Calculated properties

We ran HSEsol on SrCaZn2Cl8 (space group I-4) (remark: doubtful: it includes the strain energy of another functional's geometry) and found that its energy of mixing ΔE_mix (reference states: SrZnCl4 and CaZnCl4, both in space group I41/a) is 2.784 meV per atom.
We ran LAK on argutite (germanium(IV) oxide) and found that its calculated largest spacing between adjacent energy levels near the Fermi level is 2.933 eV and its calculated HOMO-LUMO gap is 2.933 eV. As measured, GeO2 (P42/mnm) has a band gap of 4.68 eV (rutile, 10 K, optical absorption).
When a zinc substitutional on manganese (Zn_Mn) (site 2 of 2) in CrMn3S6 (space group R-3) (1 of 9 replaced) is calculated with GGA-PBEsol, the DOS near EF (about ±0.4 eV) is 0.601 states/eV per atom, the spin polarisation in the vicinity of the Fermi level is -23.62 %, the M_tot per cell is 12.95 μ_B and the maximum atom-resolved spin moment is 2.379 μ_B.
We ran HSE on Ge8SnSe7 (space group Pm) (middle pair) and found that its calculated HOMO-LUMO gap is 0.000 eV.